Calculated properties

| Formula | Symmetry | Case | Method | Remark | Volume [Å³ per atom] | experiment |
|---|---|---|---|---|---|---|
| post-perovskite magnesium metasilicate | - | uniaxial strain ε = -2% along [010] | PET-OMat-S+D3(BJ) (machine-learned potential) | - | 8.1 | unstrained MgSiO3 (Pbca): volume = 10.41 Å³/atom (diffraction) |
| monoclinic Ba2 Bi2 O2 Te3 | C2/m | - | r2SCAN | - | 30.8 | - |
| cubic In3 N4 Sc1 | P-43m | - | HSE06 | - | 15.2 | - |
| hexagonal Ag1 Ti5 | P-6m2 | - | r²SCAN-L | - | 17.3 | - |
| tetragonal Ba1 Ge1 P1 Ru2 | I4mm | - | HSE06 | - | 20.2 | - |
| trigonal Al2 C4 Ti5 V1 | P-3m1 | - | r2SCAN | - | 12.4 | - |
| tetragonal Mo5 Ta3 | P4mm | - | r2SCAN | - | 16.4 | - |
| orthorhombic Mo1 Pt1 | Pmma | -1.6% equibiaxial strain in (010) | SevenNet-l3i5 (machine-learned potential) | - | 15.2 | - |
| orthorhombic Ca1 O2 Sn1 | Pmmn | - | HSE06 | - | 19.3 | - |
| trigonal B1 Mg2 | P-3m1 | - | r2SCAN | - | 15.8 | - |
| tetragonal Al1 Cu1 S4 Zn2 | I-42m | - | PET-OMAD-S (machine-learned potential) | - | 18.6 | - |
| orthorhombic Al1 Nb1 Ru1 | Cmcm | - | HSE06 | - | 15.6 | - |
| tetragonal Al2 Co3 Tl1 | P4/mmm | - | HSE12 | - | 12.5 | - |
| rhombohedral F6 Ga1 Sc1 | R-3 | - | PBEsol | - | 14.1 | - |
| cubic Ca4 O12 Pb1 Zr3 | Im-3m | - | r²SCAN+rVV10 | - | 14.0 | - |
| hexagonal As1 In2 | P6_3/mmc | - | HSE06 | - | 23.9 | - |
| TiMoSSe3 | P3m1 | -0.8% biaxial strain in the (0001) plane | GFN1-xTB (tight binding) | doubtful: it relaxed to a cell whose proportions differ from the given one's by over 8% | 19.0 | - |
| rhombohedral Cl6 Cu2 Te1 | R-3 | - | PET-MAD-S 1.6+D3(BJ) (machine-learned potential) | - | 23.7 | - |
| half-Heusler TiIrAs | - | at 8 gigapascals | mBEEF | - | 16.1 | - |
| cubic Ba2 Ir1 O6 Zn1 | Fm-3m | at 3 gigapascals | MS-B86bl | not the ground state | 13.3 | - |
| tetragonal In1 La2 | I4/mmm | - | vdW-DF3-opt2 | - | 30.5 | - |
| ScMo5 | C2/m | - | PBEsol | - | 15.9 | - |
| trigonal Al6 As1 P2 Sb3 | P3m1 | - | HSE06 | - | 25.1 | - |
| brannerite-type manganese(II) metavanadate | - | - | PBEsol | - | 10.8 | volume = 11.39 Å³/atom (diffraction) |
| orthorhombic Ag2 Ge1 S2 Se1 | Cmc2_1 | - | PBEsol | - | 22.7 | - |
| InHgBi2As2 | Pm | - | PET-OMat-S (machine-learned potential) | - | 28.6 | - |
| Zr2AlC | R-3m | - | LDA | - | 16.5 | - |
| tetragonal Cr1 H5 Rb2 | P4/mmm | - | r2SCAN | not the ground state | 18.1 | - |
| chalcopyrite copper aluminium ditelluride | - | - | PBEsol | - | 26.8 | - |
| ε-NiIn | - | - | HSEsol | - | 16.5 | - |
| cubic Rh1 Sn2 | Fm-3m | - | r²SCAN+rVV10 | - | 21.1 | Rh1 Sn2 (I4/mcm): volume = 19.37 Å³/atom (diffraction) |
| trigonal Mo1 Se1 Te1 | P-3m1 | - | r²SCAN+rVV10 | - | 23.1 | - |